Simulation summary

crystal  space group  case  method  result  experimental value
monoclinic YAl5N6  P2/m  -  PET-OMAD-S (machine-learned potential)  E_f -1.31 eV per atom  -
tetragonal indium phosphide (InP)  I4/mcm  -  WC  D(E) averaged from about 0.2 eV below to about 0.2 eV above EF 0.560 states/eV per atom  -
monoclinic PtPdGeSi  Pm  +2% isotropic strain within the (010) plane  vdW-DF-cx  D(E) averaged from about 0.2 eV below to about 0.2 eV above EF 0.261 states/eV per atom  -
trigonal PSe  P-3m1  uniaxially strained by +0.75% along [11-20]  PET-OMat-S+D3(BJ) (machine-learned potential)  strain energy 0.167 meV atom⁻¹; tension-positive uniaxial stress 0.403 GPa  -
HfZr3S8  I-42m  -  HSE06@PBE  calculated lowest direct band-gap energy E_dir 1.997 eV  -
monoclinic Sc5InN6  P2/m  +2.4% isotropic strain within the (001) plane  MACE-MPA-0 (machine-learned potential)  atomic volume 12.1 A^3/atom  -
tetragonal K3TaNb2O9  P4mm  uniaxially strained by +2% along [110]  HSE06@PBE  calculated bandgap 3.40 eV  -
NaLiAl2Se4  P4/mmm  on the lattice of NaLiSc2Se4  PET-OMAD-S (machine-learned potential)  bulk modulus B0 42 GPa  -
Pt4Tl2Bi3Br3  -  nanosheet, cell parameters taken from Pt4Tl2Bi3I3  r2SCAN  average nearest-neighbour interatomic distance 2.724 Å; separation of the outermost nuclei along the surface normal 3.437 Å; average Br-site bond length (3 nearest neighbors) 2.728 Å  -
WMoO6  -  nanosheet, isotropic in-plane strain of +1.5%  PET-MAD-S 1.6 (machine-learned potential)  strain energy 6.820 meV atom⁻¹; average in-plane stress σ2D (+ tensile, − compressive) 4.117 N/m  -
gallium phosphide (GaP)  -  -  PET-OMAD-S (machine-learned potential)  atomic volume 20.1 A^3/atom  volume = 20.24 Å³/atom (diffraction)
MgO  P63mc  -  PBE  second-order elastic constant C33 201.4 GPa; second-order elastic constant C44 44.58 GPa; Voigt-Reuss-Hill Poisson ratio ν_VRH 0.315; polycrystalline longitudinal sound velocity 8.093 km s⁻¹; aggregate shear-wave velocity VS 4.209 km s⁻¹; Debye temperature from elastic constants 608.2 K  MgO (cubic, Fm-3m): Poisson's ratio = 0.175 (polycrystal, 293 K); MgO (periclase, Fm-3m): transverse speed of sound = 6.01 km/s, Debye temperature = 942 K (298 K, from elastic constants, from room-temperature elastic data); MgO (rock salt, Fm-3m): longitudinal speed of sound = 9.699 km/s (298 K, Hill average of single-crystal elastic constants, ultrasonic pulse)